Computed values

Task: estimate the r2SCAN+rVV10 result for C2TaTi in P-3m1, no. 164.
Answer: volume 10.6 Å³ per atom

Q: What does BEEF-vdW give for S4SnW in P-6m2, no. 187?
A: The volume is 22.2 Å³ per atom.

Q: What does HSE06 give for C4Hf2SiTi in P3m1, no. 156 (external pressure of 8 GPa)?
A: The volume is 13.2 Å³ per atom.

Q: What does BEEF-vdW give for CoPd2Al3 in P4/mmm?
A: The volume is 13.7 Å³ per atom.

Q: What does MS-PBEl give for InTaZr2 in P4/mmm, no. 123?
A: The volume is 21.2 Å³ per atom.

Q: What does MACE-MPA-0 (machine-learned potential) give for Si5Sn in P3m1, no. 156 (+3% isotropic strain within the (0001) plane)?
A: The volume is 23.8 Å³ per atom.

Task: estimate the revPBE0 result for CaSbNO2 in Ima2.
Answer: volume 12.5 Å³ per atom

Task: estimate the AM05 result for BaSi2 (barium disilicide) in P6/mmm, no. 191 (uniaxially strained by +1% along [11-20]).
Answer: volume 24.4 Å³ per atom
As measured, unstrained BaSi2 (P6/mmm) has a volume of 26.87 Å³/atom (diffraction).

Q: What does GFN1-xTB (tight binding) give for AlBGaInP4 in Pm, no. 6?
A: The volume is 20.4 Å³ per atom.

Q: What does PBEsol give for defect chalcopyrite zinc gallium selenide?
A: The volume is 23.5 Å³ per atom.

Q: What does SOGGA give for HgLi2MgSb2 in P-4m2, no. 115?
A: The volume is 23.9 Å³ per atom.

Q: What does GFN1-xTB (tight binding) give for rock-salt lead telluride in Fm-3m, no. 225 (uniaxially strained by +0.75% along [110])?
A: The volume is 30.2 Å³ per atom.
Measurements on unstrained PbTe (Fm-3m) find a volume of 29.18 Å³/atom (diffraction).

Q: What does BEEF-vdW give for SrCaZn2Sn2 in P3m1?
A: The volume is 26.7 Å³ per atom.

Q: What does r2SCAN+D3(BJ) give for C40 tungsten disilicide?
A: The volume is 13.2 Å³ per atom.
Measurements on WSi2 (I4/mmm) find a volume of 13.48 Å³/atom (diffraction).

Task: estimate the LAK result for Au2Nb2V in I4/mmm, no. 139.
Answer: volume 17.8 Å³ per atom

Task: estimate the WC result for LaO8V2Y in I-4m2, no. 119.
Answer: volume 14.1 Å³ per atom

Q: What does LDA give for CoNb3 in Pm-3n, no. 223?
A: The volume is 15.4 Å³ per atom.

Q: What does PBEsol give for Ba3Cl2N4Sr in P1, no. 1?
A: The volume is 21.7 Å³ per atom.

Q: What does r2SCAN give for rhombohedral LaFeO3 in R-3c (at 7.5 GPa)?
A: The volume is 11.6 Å³ per atom.
Experimentally, LaFeO3 (Pnma) at ambient pressure has a volume of 12.14 Å³/atom (275 K, diffraction).

Task: estimate the PET-MAD-S 1.6 (machine-learned potential) result for BaMgAg2Au in Imm2.
Answer: volume 24.7 Å³ per atom

Q: What does PBEsol give for InPt in P6_3/mmc, no. 194?
A: The volume is 20.0 Å³ per atom.

Q: What does PBEsol give for BeTe4Zn3 in P-4m2, no. 115 (+2.4% isotropic strain within the (100) plane)?
A: The volume is 27.3 Å³ per atom.

Task: estimate the HSE06 result for C3Si4Sn3 in R3m, no. 160 (+1% isotropic strain within the (0001) plane).
Answer: volume 18.0 Å³ per atom

Task: estimate the PET-OMat-S (machine-learned potential) result for AsC2SbTi4 in P-6m2, no. 187.
Answer: volume 14.2 Å³ per atom

Task: estimate the PBEsol result for Cu3InMg3 in R-3m, no. 166.
Answer: volume 17.3 Å³ per atom

Q: What does PET-MAD-S 1.6 (machine-learned potential) give for Ag2CuPt3 in P-3m1, no. 164 (uniaxially strained by +2% along [11-20])?
A: The volume is 15.4 Å³ per atom.

Task: estimate the PBEsol result for BiGaMg2O6 in R3, no. 146 (-1.5% isotropic strain within the (10-10) plane).
Answer: volume 10.8 Å³ per atom

Q: What does MACE-MPA-0 (machine-learned potential) give for HgPd10Zn in C2/m, no. 12?
A: The volume is 15.8 Å³ per atom.

Task: estimate the r2SCAN result for Fe2NbZr in P4/mmm, no. 123.
Answer: volume 15.5 Å³ per atom

Q: What does HSE06 give for MgYZn in P-62m, no. 189?
A: The volume is 24.4 Å³ per atom.

Task: estimate the rVV10 result for In2GaTeSe2 in P3m1.
Answer: volume 31.0 Å³ per atom

Q: What does PET-OMAD-S (machine-learned potential) give for MgSe4W in P2/c, no. 13?
A: The volume is 23.1 Å³ per atom.